Te substituting for Cl in a sheet of ScOCl (1 in 8) was studied in HISS, where its calculated largest eigenvalue gap in the neighborhood of the Fermi level equals 2.177 eV, its calculated energy gap between occupied and unoccupied states equals 1.907 eV, its total magnetization of the cell equals 1 Bohr magnetons and its largest local spin magnetic moment μ$_{spin}$ equals 0.606 Bohr magnetons.
Within LDA, a (010) slab of CaAuZn$_2$ in Cmcm (9.9 Å thick) (remark: doubtful: it includes the strain energy of another functional's geometry) is found to have a specific surface energy of 0.85 J m-2.
Within PBEsol, the (001) surface of TmMnO3 in Pnma (5.2 Å film) is found to have a specific surface energy of 1.30 J m-2.
Within r²SCAN, a (010) slab of CaPb$_2$Te$_3$ in Immm (12.8 Å thick) is found to have an electron affinity (EA) of 3.02 eV.
Within PBEsol, Pt2Co3Ru3Al8 in I4/mmm is found to have a volume per atom of 12.7 Å³ per atom.
Within r²SCAN+SOC, a neutral V vacancy (site 2 of 4) in V6WMo in Amm2 (32-atom cell, from the pure elements) (remark: doubtful: it includes the strain energy of another functional's geometry) is found to have a formation energy E$_f$ of 3.33 eV.
CsCaSbBr$_6$ in P312 was studied in PBEsol, where its G$_H$ equals 3.71 GPa, its isotropic Young's modulus in the Voigt–Reuss–Hill (VRH) scheme equals 9.99 GPa, its elastic modulus C$_{11}$ equals 20.30 GPa, its elastic modulus C$_{12}$ equals 12.22 GPa and its elastic modulus C$_{13}$ equals 8.28 GPa.
A Ga atom occupying a Te lattice site in SnTeS$_4$ in Pmn2$_1$ (1 out of 4) was studied in r²SCAN+D3(BJ)-ATM (remark: doubtful), where its total magnetization of the cell equals 0.451 Bohr magnetons and its largest local spin magnetic moment μ$_{spin}$ equals 0.057 Bohr magnetons.
Within SevenNet-0 (machine-learned potential), Mn$_2$Ga$_2$Si in P-3m1 is found to have a G$_H$ of 25.46 GPa, an isotropic Young's modulus in the Voigt–Reuss–Hill (VRH) scheme of 69.91 GPa, an elastic modulus C$_{11}$ of 120.1 GPa, an elastic modulus C$_{12}$ of 79.53 GPa, an elastic modulus C$_{13}$ of 65.64 GPa and an elastic modulus C$_{33}$ of 167.8 GPa.
Within HSE06, HfAlC$_2$ in P4/mmm (remark: doubtful: it includes the strain energy of another functional's geometry) is found to have a ΔE$_f$ of -0.04 eV atom⁻¹.
A (100) film of Nb$_4$SiBi$_2$ (thickness: approx. 10 Å, indexing: ordered cell, substitution: Ti for outermost Nb) was studied in HSE03, where its E$_{vac}$ − E$_F$ equals 4.31 eV.
A neutral W-site vacancy (next to 7 Nb and 1 W) in Nb$_{13}$W$_3$ in Amm2 (32-atom supercell, Nb-rich conditions) was studied in PET-OMat-S (machine-learned potential), where its formation energy E$_f$ equals 2.84 eV.
Within PBEsol, a (100) film of ScNi$_2$B$_2$C (scandium nickel borocarbide) (thickness: approx. 8 Å, indexing: ordered cell, substitution: Cu for outermost Ni) is found to have a DOS near E$_F$ (about ±0.2 eV) of 0.567 states/eV per atom, a spin polarization near E$_F$ of 11.04 % and a largest local spin magnetic moment μ$_{spin}$ of 0.106 Bohr magnetons.
The (0001) surface of Au2CuZn4 in R-3m (6.8 Å film) was studied in HSE06 (remark: doubtful: it includes the strain energy of another functional's geometry), where its specific surface energy equals 0.91 J m-2.
A H atom occupying an O lattice site in zircon-type lutetium vanadate in I4$_1$/amd (1 out of 24) was studied in PBEsol, where its total magnetization of the cell equals 0.926 Bohr magnetons and its largest local spin magnetic moment μ$_{spin}$ equals 0.570 Bohr magnetons.
A (11-20) slab of TiCo$_2$Al$_2$ in R3m (8.2 Å thick) was studied in r²SCAN (remark: doubtful: it includes the strain energy of another functional's geometry), where its specific surface energy equals 1.51 J m-2.
Within r²SCAN, neutral H at an interstitial site in La$_3$Ru$_2$ in R-3c (30-atom supercell, La-rich conditions) (remark: doubtful: the cells may differ in a second way, such as a distortion that only some of them made, so their differences needn't come from the stated change) is found to have a formation energy E$_f$ of -0.67 eV.
The (010) surface of Ti2Nb3N5 in C2/m (4.3 Å film) was studied in PBEsol (remark: doubtful), where its DOS near E$_F$ (about ±0.2 eV) equals 0.660 states/eV per atom.
Within optB86b-vdW, A15 Ta$_3$Au is found to have a DOS near E$_F$ (about ±0.4 eV) of 1.121 states/eV per atom.
Within r²SCAN, Cr3S4-type tricobalt tetraselenide is found to have a density of 6.959 g/cm3, an average nearest-neighbor distance of 2.396 Å, an a of 12.28 Å, a unit cell dimension b of 3.582 Å, a cell length c of 6.176 Å and a β angle of the conventional unit cell of 120.1 °. In experiments on it, a = 12.1, b = 3.57, c = 6.18 Å (powder, diffraction, on the paper's own axes). In experiments on Co3Se4 (bornhardtite, Fd-3m), the density is 6.17 g/cm³.
Within HSE06, La$_4$SbSe$_2$S in Imma (remark: doubtful: it includes the strain energy of another functional's geometry) is found to have a ΔE$_f$ of -2.05 eV atom⁻¹.
Tl2WCl4Br2 in C2/m was studied in HSE06 (remark: doubtful: it includes the strain energy of another functional's geometry), where its ΔE$_f$ equals -0.83 eV atom⁻¹.
Within PBEsol, a neutral H interstitial in LuCr4Al8 in I4/mmm (26-atom cell) (remark: doubtful) is found to have a total magnetization of the cell of 1.304 Bohr magnetons.
A (110) film of Cs$_2$TlVF$_6$ (thickness ≈ 13 Å) was studied in r²SCAN, where its total magnetic moment per atom equals 0.20 μB per atom.
lukechangite-(Ce) (Na$_3$Ce$_2$C$_4$O$_{12}$F) was studied in r²SCAN, where its largest local spin magnetic moment μ$_{spin}$ equals 0.973 Bohr magnetons.
Within PET-OMat-S (machine-learned potential), a (100) slab of Fe$_3$Ni in Immm (8.6 Å thick) is found to have a specific surface energy of 2.45 J m-2.
A (010) film of InBi (about 8 Å thick (on the ordered crystal's own axes), with Al for the outermost In) was studied in TASK (remark: doubtful: the run may have ended in a false, metastable or unconverged electronic or spin state), where its E$_{vac}$ − E$_F$ equals 3.97 eV.
Te substituting for Bi in IrAgBi2O8 in P2/m (1 in 4) was studied in r²SCAN (remark: doubtful), where its substitutional energy equals -0.32 eV.
A (10-10) slab of Hf$_3$Zr$_3$AuSb$_2$ in P-62m (6.7 Å thick) was studied in EV93, where its E$_{vac}$ − E$_F$ equals 3.53 eV.
Within PBEsol, a neutral Ca-site vacancy (site 1 of 2) in KCa$_2$O$_6$I in R3 (calculated in a cell of 40 atoms) is found to have a calculated largest eigenvalue gap in the neighborhood of the Fermi level of 2.446 eV and a calculated energy gap between occupied and unoccupied states of 0.000 eV.
A (001) film of LaRhAl$_2$ (thickness: approx. 11 Å, indexing: ordered cell, substitution: Ga for outermost Al) was studied in r²SCAN, where its E$_{vac}$ − E$_F$ equals 4.08 eV.
A Ge atom occupying a Si lattice site (site 2 of 3) in Mg$_9$Si$_5$ in P6$_3$/m (1 out of 10) was studied in optPBE-vdW, where its substitutional energy equals -0.31 eV.